When SiC (P63mc) is measured, the band gap is 3.26 eV (4H polytype). When 4H-SiC [P6₃mc] is calculated with r2SCAN's gap, shifted by Allen-Heine-Cardona theory (PBEsol) and a learned potential's expansion (of a structure that only it relaxed), the theoretical bandgap energy Eg at room temperature is 2.39 eV.